Simulation summary

With SevenNet-l3i5 (machine-learned potential), we obtain for HgNaCsTe₂ (I4̄m2, #119) a V/N of 37.8 Å³/atom. With PET-OMAD-S (machine-learned potential), we obtain for Hf2TeSe7 (Pm) a V/N of 24.5 Å³/atom. With MEAM (force field), we obtain for CuAg₉ (P4/m, #83) a V/N of 16.3 Å³/atom. With DFT (r2SCAN), we obtain for ZnRh₃Nb₂ (P4/mmm, #123) a V/N of 14.9 Å³/atom. Calculations on Al₅Sc₄Ba (P4/mmm, #123) with PET-MAD-S 1.6 (machine-learned potential) yield a V/N of 21.6 Å³/atom. With MACE-MPA-0 (machine-learned potential), we obtain for La₂SbTe₃ (P4/nmm, #129) a V/N of 32.0 Å³/atom. With DFT (r2SCAN), we obtain for InAgMgTe₃ (P1, #1) a V/N of 34.0 Å³/atom. Calculations on CGe₃ (Pmmn, #59) with GFN1-xTB (tight binding) yield a V/N of 18.1 Å³/atom. With rMS-RPBEl, we obtain for Ga₆Ir₂CeLa (Amm2, #38) a V/N of 19.4 Å³/atom. Calculations on antimony oxysulfide (C2/m, #12) with DFT (r2SCAN) yield a V/N of 22.8 Å³/atom. In the lab, Sb2OS2 (P-1) shows a volume of 22.01 Å³/atom (diffraction). With DFT (r2SCAN), we obtain for PbTi₄SiN₂ (P2/m, #10) a V/N of 13.9 Å³/atom. Calculations on Hf₂Ba₃O₇ (I4/mmm, #139) with DFT-PBEsol yield a V/N of 15.4 Å³/atom. Calculations on Ag₃Au₂ (Immm, #71) with MACE-MPA-0 (machine-learned potential) yield a V/N of 18.0 Å³/atom. Calculations on Sr2As3P3 (Cm) with DFT-PBEsol yield a V/N of 22.8 Å³/atom. Calculations on Al2Ga3P2As3 (Cm) with DFT (r2SCAN) yield a V/N of 21.8 Å³/atom. With DFT (r2SCAN), we obtain for α-LaS2 (P21/c) a V/N of 23.3 Å³/atom. When LaS2 (Pnma) is measured, the volume is 22.93 Å³/atom (diffraction). With DFT (r2SCAN), we obtain for NiRuMo (P2₁/m, #11) a V/N of 13.2 Å³/atom. Calculations on Ti₂Mo₂HfS₅Se₅ (Cm, #8) with r²SCAN+rVV10 yield a V/N of 21.2 Å³/atom. With DFT (r2SCAN), we obtain for Al₂NiCo₃Ir₂ (Pmmm, #47) (remark: doubtful) a V/N of 12.5 Å³/atom. Calculations on Sn₂Pd₄La (P4₂/mnm, #136) with DFT-PBEsol yield a V/N of 19.3 Å³/atom. Calculations on WCa₂SeO₈ (P2/c, #13) with PET-OMat-S (machine-learned potential) yield a V/N of 13.3 Å³/atom. Calculations on InGa₅Sb₃Bi₃ (Pmm2, #25) with PET-MAD-S 1.6 (machine-learned potential) yield a V/N of 31.5 Å³/atom. With N12, we obtain for AuRuTa (I4mm, #107) a V/N of 16.2 Å³/atom. Calculations on cubic calcium zirconium hexafluoride (Fm3̄m, #225) with DFT (r2SCAN) yield a V/N of 19.4 Å³/atom. With PET-OMAD-S (machine-learned potential), we obtain for Pt₅RhAg₃ (Fmm2, #42) a V/N of 15.3 Å³/atom. Calculations on Pt5HgAl2 (Cmmm) with DFT (r2SCAN) yield a V/N of 15.5 Å³/atom. With DFT (r2SCAN), we obtain for ordered Mg₀.₂₅Cd₀.₅Zn₀.₂₅S (R3m, #160) a V/N of 23.2 Å³/atom. With TM, we obtain for Al₃Cr (P6₃/mmc, #194) a V/N of 14.3 Å³/atom. With HSE12, we obtain for CuAgLi₅ (Imm2, #44) a V/N of 16.4 Å³/atom. With EAM (force field), we obtain for AlPt₅ (C2/m, #12) a V/N of 15.1 Å³/atom. With DFT-PBEsol, we obtain for ordered In₀.₈Ga₀.₂As₀.₆Sb₀.₄ (R3m, #160) a V/N of 29.6 Å³/atom. With DFT-PBEsol, we obtain for CdAg₂GeTe₃S (P1, #1) a V/N of 28.7 Å³/atom.